Simulation summary

Formula; Symmetry; Case; Theory; Remark; Result; experiment
cubic rubidium hexaiodostannate; -; -; PBEsol+D3(BJ); doubtful: the run may have ended in a false, metastable or unconverged electronic or spin state; "shear modulus (Hill average) 5.79 GPa; Young's modulus (Hill average) 16.08 GPa; elastic constant C11 25.68 GPa; elastic constant C12 23.74 GPa; Poisson's ratio (Hill average) 0.390"; -
In3GaSe3S; P3m1; As(S) defect, 1-in-4 replacement; LDA; doubtful: it includes the strain energy of another functional's geometry; substitution energy 1.72 eV; -
Sc2GaAlO6; R3; -; PBEsol; -; "calculated widest gap near the Fermi level 4.406 eV; calculated gap between filled and empty levels 4.406 eV"; -
karelianite (vanadium sesquioxide); -; (0001) face, 9.5 Å thick film; PBEsol; -; work function 3.32 eV; V2O3 (R-3c): work function = 4.9 eV (average for clean surface)
InGa3Al2N6; Cm; V(Al)[0] defect (site 2 of 2), 36-site supercell, all Δμ = 0 relative to the elemental phases; PBEsol+D3; doubtful: it includes the strain energy of another functional's geometry; formation energy 9.69 eV; -
ScRuP; P-62m; neutral Sc-on-Ru antisite, 27-atom cell, from the pure elements; PBEsol; -; formation energy 0.65 eV; -
(1 1 1)-oriented bcc iron surface; Im-3m; 5.6 Å thick film; LDA; doubtful: it includes the strain energy of another functional's geometry; surface energy 3.52 J/m2; Fe (Im-3m): mean surface energy = 1.95 J/m² (in ultra high vacuum or helium)
(1 0 0)-oriented Zn5S3SeTe surface; Imm2; 3.9 Å thick film; PBEsol; -; "mean distance to the nearest neighbour 2.297 Å; distance between the film's outermost nuclei 3.368 Å; shortest distance between two atoms 2.236 Å"; -
Pb6S5Se; P-3m1; -; HSE06@PBE; -; calculated smallest direct gap 0.831 eV; -
Sn3S4Se2; Cm; -; PET-OMAD-S+D3(BJ) (machine-learned potential); -; lowest optical phonon at the zone centre (negative if imaginary) 57.01 cm⁻¹; -
ordered MoS1.25Se0.75; P3m1; S(Mo)[0] defect (site 4 of 4), supercell of 36 atoms; LDA; doubtful; net spin moment of the cell 0.091 μB; -
LaOI; P4/nmm; -; vdW-DF-cx; -; volume 25.6 Å³/atom; volume = 26.12 Å³/atom (diffraction)
(11-20)-oriented HgSiN2 surface; P3m1; 4.7 Å thick film; PBE; doubtful: the cells may differ in a second way, such as a distortion that only some of them made, so their differences needn't come from the stated change; surface energy -0.02 J/m2; -
LaIn3; Pm-3m; In(La)[0] defect, supercell of 32 atoms; PBE; -; "mean outward shift of the defect site's first shell of neighbours -0.044 Å; largest shift of a host atom 0.044 Å"; -
ε-Ag3Sn; Pmmn; -; PBE; -; volume 19.4 Å³/atom; volume = 18.49 Å³/atom (diffraction)
Cd2PCl; R3m; V(Cl)[0] defect, 28-site supercell, all Δμ = 0 relative to the elemental phases; PBEsol; -; formation energy 2.39 eV; -
ScMnAu4; C2/m; (010) surface, 3.6 Å film; LDA; -; net magnetic moment 0.75 μB/atom; -
V2CB; P4/mmm; (110) surface, 4.2 Å film; LDA; -; density of states within about 0.2 eV of the Fermi level 0.620 states/eV per atom; -
CoCuAl2; Cmme; -; MACE-MPA-0 (machine-learned potential); -; formation energy -0.39 eV/atom; -
GeSi2N4; P2_1/m; Ga(Ge) defect, 1-in-4 replacement; RPBE; doubtful: the moment doesn't fit the electron count, so bands are partly filled on this k-mesh; "net spin moment of the cell 0.706 μB; largest spin moment on one atom 0.076 μB"; -
BeSnAs2; R3m; (11-20) surface, 3.9 Å film; LDA; -; electron affinity 4.65 eV; -
InGaZnO4 (IGZO); R3m; V(Zn)[0] defect, 28-site supercell, all Δμ = 0 relative to the elemental phases; MACE-MPA-0 (machine-learned potential); -; formation energy 5.53 eV; -
YGe2SbTe5; P3m1; -; LDA; -; "calculated widest gap near the Fermi level 0.476 eV; calculated gap between filled and empty levels 0.476 eV"; -
mullite-type Bi2Al4O9; -; Cd(Bi) defect, 1-in-4 replacement; r²SCAN; -; "lattice constant a 7.596 Å; lattice constant b 8.148 Å; lattice constant c 5.723 Å; mean distance from the doped site to its 4 nearest neighbours 2.257 Å; change in volume per atom -0.977 %"; -
Bi2PCl2I; Pmn21; -; SevenNet-l3i5+D3(BJ) (machine-learned potential); -; "shear modulus (Hill average) 8.39 GPa; Young's modulus (Hill average) 22.40 GPa; Poisson's ratio (Hill average) 0.335"; -
AlIn3Se4; P1; sheet, 1 layer; LDA; -; ionization energy 5.47 eV; -
HfTiSi4; Amm2; -; LDA; -; density of states within about 0.2 eV of the Fermi level 0.240 states/eV per atom; -
wurtzite InAs; P63mc; (10-10) surface, 15.1 Å film; PBE; -; calculated band gap 0.35 eV; InAs (wurtzite, P63mc): band gap = 0.48 eV (nanostructure, 10 K, polarized photocurrent spectroscopy)
(11-20)-oriented CoAg surface; R-3m; 4.1 Å thick film; PET-OMat-S (machine-learned potential); -; surface energy 1.21 J/m2; -
HfVS4; C2/m; sheet, 1 monolayer; PBE+D3(BJ); -; work function 5.82 eV; -
α-antimony telluride; -; -; r2SCAN+D3(BJ); -; volume 32.7 Å³/atom; volume = 31.97 Å³/atom (302 K, diffraction)
InSb (indium antimonide); -; (1 1 0) face, 4.6 Å thick film; PBEsol; -; surface energy 0.38 J/m2; -